First-principles data

| Formula | Symmetry | System | observed | Method | Remark | Result |
|---|---|---|---|---|---|---|
| orthorhombic ZrIrSi | Pnma | - | band gap = 0 eV (a metal, no gap) | DFT (r2SCAN) | - | calculated bandgap energy 0.00 eV |
| (1 1 0) tetragonal Sc5PdGa4 surface | P4/mmm | 9.4 Å thin film | - | DFT (r2SCAN) | - | average nearest-neighbour interatomic distance 2.833 Å; distance between the top and bottom atomic planes of the slab 7.327 Å; shortest interatomic distance d_min 2.634 Å |
| monoclinic Sn3O4 (tritin tetroxide) | P21/c | substitutional Ta on the Sn site (3-fold site), substituted fraction x = 1/12 | - | DFT (r2SCAN) | - | cell spin magnetic moment 1 Bohr magnetons |
| orthorhombic Zr4Ti2BSb2 | Amm2 | - | - | DFT (r2SCAN) | - | mean interatomic distance between zirconium and its 2 nearest neighbouring atoms 2.792 Å |
| Pd3AuTe8 | C2/m | - | - | DFT (r2SCAN) | - | cell parameter a 10.46 Å; lattice constant b 8.185 Å; length of lattice vector c 8.878 Å |
| Ca2Al3Si4 | P21 | Na substituting for Ca (site 1 of 2), 1 in 8 | - | DFT (r2SCAN) | - | substitution energy 1.07 eV |
| (10-10) hexagonal Hf2NiAsP surface | P63/mmc | 13.0 Å thin film | - | r²SCAN+rVV10 | - | density of states within about 0.2 eV of the Fermi energy 0.321 states/eV per atom |
| tetragonal Ir2Rh | P4/mmm | - | - | HLE17 | - | density of states within about 0.4 eV of the Fermi energy 1.268 states/eV per atom |
| tetragonal MgSc5Zn4 | P4/mmm | - | - | DFT (PBEsol) | - | density of states within about 0.4 eV of the Fermi energy 0.892 states/eV per atom |
| (1 0 0) tetragonal Sn2Si3C2Ge3 surface | I-4m2 | 7.5 Å thin film | - | DFT (PBEsol) | - | density of states within about 0.2 eV of the Fermi energy 0.302 states/eV per atom |
| (1 1 0) monoclinic Ag4SbSe4 surface | C2/m | 7.4 Å thin film | - | hybrid DFT (HSE06) | doubtful: the gap is so narrow that the bands may be crossed or inverted | calculated bandgap energy 0.11 eV |
| rhombohedral bismuth ferrite | - | substitutional In on the Fe site, substituted fraction x = 1/8 | - | rMS-RPBEl | - | calculated largest Eg near the Fermi energy 1.506 eV; calculated energy separation between the highest filled and lowest empty states 1.506 eV |
| (0 1 0) monoclinic KSnH surface | P21/m | 13.7 Å thin film | - | DFT (r2SCAN) | - | electron affinity χ 2.48 eV |
| MgRh3In2 | P4/mmm | - | - | DFT (PBEsol) | - | elastic stiffness c33 238.8 GPa; elastic stiffness c44 92.30 GPa; Hill-averaged Poisson ratio 0.288; aggregate compressional wave velocity VP 5.133 km s⁻¹; polycrystalline shear wave velocity 2.802 km s⁻¹; Debye temperature from elastic constants 371.6 K |
| YFBr2 | Immm | sheet, 4 layers | - | r²SCAN+D3(BJ) | - | calculated minimum direct energy gap 4.167 eV |
| trigonal YSc2S3 | P-3m1 | - | - | DFT (r2SCAN) | - | mean atomic volume 18.8 Å³/atom |
| orthorhombic Ti2RuPt5 | Pbam | neutral Ru-on-Pt antisite defect (site 3 of 3), 32-atom cell, μi = μi(pure element) | - | OFR2 | doubtful: it includes the strain energy of another functional's geometry | formation energy E_f 0.70 eV |
| orthorhombic FeCoPt | Cmcm | - | - | MACE-MPA-0 (machine-learned potential) | - | mean atomic volume 13.1 Å³/atom |
| Ge3SeTe2 | P3m1 | (11-20) surface, 6.1 Å film | - | BEEF-vdW | - | calculated bandgap energy 0.76 eV |
| (0 1 0) monoclinic MgCd2Te3 surface | Cc | 20.6 Å thin film | - | DFT (r2SCAN) | - | calculated bandgap energy 1.98 eV |
| (0 1 0) monoclinic Ag2HgGeS3Te surface | Cm | 4.0 Å thin film | - | PET-OMAD-S (machine-learned potential) | - | γ_surf 0.40 J/m² |
| orthorhombic Ga2Al2PAs3 | Fmm2 | neutral vacancy on the Al sublattice, 40-atom cell, μi = μi(pure element) | - | rev-vdW-DF2 | doubtful: it includes the strain energy of another functional's geometry | formation energy E_f 3.96 eV |
| monoclinic NiAl2 | C2/m | - | - | DFT (r2SCAN) | - | density of states within about 0.2 eV of the Fermi energy 0.375 states/eV per atom |
| (0 0 1) tetragonal SrZnCl4 surface | I41/a | 3.6 Å thin film | - | hybrid DFT (HSE06) | - | calculated bandgap energy 5.98 eV |